crystal & space group & case & functional & remark & result & measured \\
\hline
AgGaSSe & I212121 & - & r2SCAN+SOC & - & theoretical energy band gap 1.23 eV & AgGaSSe (alloy, I-42d): band gap = 2.33 eV (nanostructure, UV-vis absorption edge extrapolation) \\
MgO (magnesium oxide) & R3m, #160 & on the lattice of ZnO & DFT-r2SCAN & - & softest optical mode frequency at q = 0 (negative if unstable) 101.2 cm⁻¹ & - \\
LuScGe$_2$O$_7$ & C2, #5 & - & DFT-r2SCAN & - & calculated density 5.576 g/cm3; average distance from each atom to its closest neighbor 1.819 Å; a-axis lattice constant 6.732 Å; lattice parameter b 8.803 Å; c-axis lattice parameter 4.903 Å; β (conventional cell) 102.0 ° & - \\
W$_2$Ru & Cmmm, #65 & - & DFT-r2SCAN & - & DOS near E$_F$ (about ±0.2 eV) 0.767 states/eV per atom; free-carrier plasma energy averaged over all directions 4.381 eV; direction-averaged ρλ 11.21 10⁻¹⁶ Ω m² & - \\
Al$_6$PAs$_5$ & C222, #21 & - & DFT (LDA) & - & enthalpy of formation -0.49 eV/atom & - \\
Ca$_6$ZrSe$_8$ & Fm$\bar{3}$m, #225 & at 1 GPa & DFT (LDA) & - & volume per atom 25.1 Å^3/atom & - \\
hcp manganese & - & - & DFT-r2SCAN & without LO-TO splitting & highest Γ-point phonon frequency 128 cm⁻¹ & - \\
Cr$_2$AlC (chromium aluminum carbide) & C2/m, #12 & - & PBEsol+SOC & - & DOS near E$_F$ (about ±0.4 eV) 0.872 states/eV per atom; maximum site-projected spin moment 0.629 μ_B; magnitude of the largest atomic orbital magnetic moment 0.007 μ_B & - \\
CrB-type YGe & - & - & DFT-HSE06 & without LO-TO splitting & highest Γ-point phonon frequency 211 cm⁻¹ & - \\
MgLaAgSiGe & C222$_1$, #20 & - & DFT-r2SCAN & - & DOS near E$_F$ (about ±0.4 eV) 0.392 states/eV per atom; Γ-point frequency of the computational cell's topmost phonon branch 344.6 cm⁻¹; energy of mixing ΔE$_{mix}$ (reference states: MgLaAgSi$_2$ and MgLaAgGe$_2$, both in space group I$\bar{4}$m2) 2.276 meV/atom & - \\
Ru$_5$Si & P2/m, #10 & - & DFT-r2SCAN & - & a-axis lattice constant 3.745 Å; lattice parameter b 3.742 Å; c-axis lattice parameter 6.041 Å; calculated density 11.00 g/cm3; average distance from each atom to its closest neighbor 2.607 Å; mean separation ⟨d⟩ between silicon and its 12 closest neighbors 2.689 Å & - \\
MgCa$_3$O$_4$ & P$\bar{4}$3m, #215 & - & DFT-HSE06 & - & enthalpy of formation -2.71 eV/atom & - \\
ordered W$_{0.5}$Mo$_{0.5}$Ru$_2$Ag & Amm2, #38 & - & DFT-r2SCAN & - & EPC constant λ 0.752; electronic mean free path at room temperature 2.239 nm & - \\
HfAgCu & P4/nmm, #129 & - & optB86b-vdW & - & enthalpy of formation -0.07 eV/atom & - \\
CdAlSbS & R3m & - & DFT-r2SCAN & - & Debye temperature from elastic constants 262.2 K & - \\
Sc3InAl2N6 & P3m1 & - & DFT-r2SCAN & - & orientationally averaged effective hole mass (harmonic average) 0.662 m0 & - \\
ordered Hf$_{0.5}$Zr$_{0.5}$CrMo & Imm2, #44 & - & SG4 & - & DOS near E$_F$ (about ±0.4 eV) 0.717 states/eV per atom; energy of mixing ΔE$_{mix}$ (reference states: HfZrCr$_4$ and HfZrMo$_4$, both in space group F$\bar{4}$3m) 20.31 meV/atom & - \\
La$_4$O & Pm$\bar{3}$m, #221 & - & DFT-PBEsol & - & enthalpy of formation -1.17 eV/atom & - \\
ScNi$_4$Pb & Cmmm, #65 & - & HSE03 & without LO-TO splitting & highest Γ-point phonon frequency 324 cm⁻¹ & - \\
MgAl$_2$O$_4$ (magnesium aluminate) & Imma, #74 & - & SCAN & doubtful: it includes the strain energy of another functional's geometry & enthalpy of formation -3.33 eV/atom & MgAl2O4 (Fd-3m): formation enthalpy = -548.76 kcal/mol (298 K) \\
trigonal silver fulminate (AgNCO) & R-3 & - & DFT-PBEsol & without LO-TO splitting & highest Γ-point phonon frequency 2147 cm⁻¹ & - \\
LuNbGe$_4$ & Amm2, #38 & on the lattice of LuHfGe4 & DFT-r2SCAN & - & softest optical mode frequency at q = 0 (negative if unstable) 76.99 cm⁻¹ & - \\
WGe & P4/nmm & - & DFT-PBEsol & - & softest optical mode frequency at q = 0 (negative if unstable) 145.1 cm⁻¹ & - \\
ordered Sn$_{0.75}$Ge$_{0.25}$Se & Pm, #6 & - & r2SCAN+rVV10 & - & enthalpy of formation -0.40 eV/atom & - \\
L12 Pt$_3$Ag & - & +1% uniaxial strain along [110] & DFT-PBEsol & - & softest optical mode frequency at q = 0 (negative if unstable) 121.1 cm⁻¹ & - \\
Cd$_6$Se$_5$Te & P3m1, #156 & - & HSE12 & - & theoretical energy band gap 1.18 eV & - \\
SrZrF6 & Fm-3m & - & optB88-vdW & - & volume per atom 22.2 Å^3/atom & - \\
LiGaS2 & I-42d & - & MACE-MPA-0 (machine-learned potential) & - & softest optical mode frequency at q = 0 (negative if unstable) 115.0 cm⁻¹ & - \\
Ga3Al2P4As & R3m & - & PET-MAD-S 1.6 (machine-learned potential) & - & volume per atom 20.8 Å^3/atom & - \\
Rb$_2$TlPO$_4$ & Imm2, #44 & - & DFT-r2SCAN & without LO-TO splitting & highest Γ-point phonon frequency 1017 cm⁻¹ & - \\
Ca$_2$GeSe$_3$ & P$\bar{3}$m1, #164 & - & DFT-r2SCAN & - & orientationally averaged effective hole mass (harmonic average) 0.669 m0 & - \\
LiZrPtGa & F-43m & +3% biaxial strain in the (001) plane & DFT-HSE06 & - & theoretical direct band gap 2.154 eV & - \\